Formula  Symmetry  experimental value  Functional  B0 [GPa]
Cu5V2O8  P21/c  -  r2SCAN+U  52
tetragonal ordered ScGa0.4Al2.6  P4/m  -  r2SCAN  94
monoclinic Ru3OsGa4Al4  C2  -  r2SCAN  190
perovskite-type YRh3B  Pm-3m  -  r2SCAN+rVV10  199
tetragonal AgZn2GaSe4  I-42m  -  r2SCAN  62
orthorhombic Sr2HfO4  Pbca  -  r2SCAN  130
tetragonal YB4  P4/mbm  bulk modulus 185 GPa (powder, high-pressure X-ray diffraction)  r2SCAN  183
BaNd2BeO5  I4/mcm  -  r2SCAN  146
Y6SbS6  R-3  -  r2SCAN  73
Th5Sb3  P4/mmm  -  r2SCAN  80
monoclinic Mo3AlGe5  C2  -  r2SCAN  179
AlZrTe3  R3m  -  r2SCAN+D4  32
Mn2Si  P63/mmc  -  r2SCAN  153
orthorhombic AgSCN  Pnnm  -  r2SCAN  19
hexagonal Ni3InGa2  P6/mmm  -  r2SCAN  134
hexagonal Re6OsIr  P-6m2  -  r2SCAN  397